DFT results

According to optB88-vdW, the (10-10) wurtzite InN surface (space group P63mc) (6.2 Å thick) has an electron affinity of 4.60 eV. When InN (P63mc) is measured, the electron affinity is 5.8 eV (approximate).
According to GGA-PBE, the (11-20) surface of ScAuGe (space group P63mc) (8.7 Å film) has an electron affinity of 4.04 eV.
According to GGA-PBE, the (110) zinc blende HfC surface (3.6 Å thick) has an electron affinity of 3.19 eV.
According to GGA-PBEsol, the (0001) facet of quartz (SiO2) (space group P3121) (7.3 Å thick) has an electron affinity of 4.92 eV. In the lab, SiO2 (amorphous) shows an electron affinity of 0.9 eV (300 K, approximate).
According to AM05, the (010) Ba2LaNbO6 surface (space group C2/m) (9.2 Å thick) has an electron affinity of 2.41 eV.
At the DFT-LDA level, the (11-20) ordered Cd0.25Zn0.75O surface (space group P3m1) (6.7 Å thick) shows an electron affinity of 5.29 eV.
At the DFT-LDA level, a sheet of WAsBr (under +2% of biaxial strain in its plane) (remark: doubtful) shows an electron affinity of 5.32 eV.
According to HSE06@PBE, the (100) GeZrO4 surface (space group Cmmm) (9.9 Å thick) has an electron affinity of 6.61 eV.
According to GGA-PBE, the (100) matlockite-type SrFBr surface (8.3 Å thick) has an electron affinity of 1.88 eV.
According to LAK, the (010) surface of SnSiO4 (space group Cmmm) (12.9 Å film) has an electron affinity of 5.41 eV.
At the r2SCAN+rVV10 level, the (110) surface of zinc-blende ZnS (space group F-43m) (5.7 Å film) shows an electron affinity of 3.41 eV. In experiments on it, the electron affinity is 3.8 eV ((110) face, photoemission ionisation energy minus band gap).
According to DFT-LDA, a sheet of Mo2S2SeTe (space group Cm) (1 layer) (remark: doubtful) has an electron affinity of 3.74 eV.
At the optB88-vdW level, a 2D sheet of Nb2W3S5Se5 (space group Cm) (1-layer) (remark: doubtful) shows an electron affinity of 5.57 eV.
According to HSE06@PBE, a 2D sheet of WSSe (space group P-3m1) (1-layer) (remark: doubtful) has an electron affinity of 3.65 eV.
According to r2SCAN meta-GGA, the (0001) hexagonal Rb3As surface (10.9 Å thick) has an electron affinity of 1.64 eV.
According to r2SCAN meta-GGA, the (100) Lu2Si3N4O3 surface (space group P-421m) (11.4 Å thick) has an electron affinity of 2.98 eV.